1. Cu2AgNi (#10), (100) plane strained biaxially by +2%, remaining dimensions unchanged: SOGGA computed band gap 0.00 eV
2. D019 Co3W (#194), +2.4% equibiaxial strain in (0001): HSE computed band gap 0.00 eV
3. S (#15): DD-RSH-CAM computed band gap 3.41 eV [experiment: S (orthorhombic, Fddd): band gap = 2.6 eV]
4. WMoO6 (R3m), -0.5% biaxial strain in the (0001) plane: DFT-LDA computed band gap 2.02 eV
5. Ga2GeTe (#31): HSE computed band gap 0.40 eV
6. Nb2O5 (#2), at 12 GPa: DD-RSH-CAM computed band gap 4.22 eV [experiment: Nb2O5 (amorphous) at ambient pressure: band gap = 3.4 eV]
7. Cu3KRb2Sb2 (#166): HSE computed band gap 1.89 eV
8. GaIn6As7 (#146), at the lattice parameters of In6GaP7: HSE computed band gap 1.17 eV
9. Ga2ZnSe4 (#227): GGA-PBEsol computed band gap 0.34 eV [experiment: Ga2ZnSe4 (defective stannite, I-42m): band gap = 2.32 eV (single crystal, 298 K, optical absorption)]
10. IrIn2BiO8 (Cmmm), +1.6% biaxial strain in the (001) plane, other dimensions held: GGA-PBEsol computed band gap 0.00 eV
11. CdSiF6 (#148): HSE computed band gap 7.43 eV
12. GaPt6Ge (#121), -1.6% equibiaxial strain in (001): r²SCAN computed band gap 0.00 eV
13. La4Mg4N4SO3 (#8), +3% equibiaxial strain in (001): PBEsol0 computed band gap 2.35 eV
14. Bi2Mn6P (#189), spin-unpolarized: r²SCAN computed band gap 0.00 eV
15. SbIn3S6 (#11): GGA-PBEsol computed band gap 1.45 eV
16. CrSCl (#156), at 4 GPa: HSE computed band gap 2.67 eV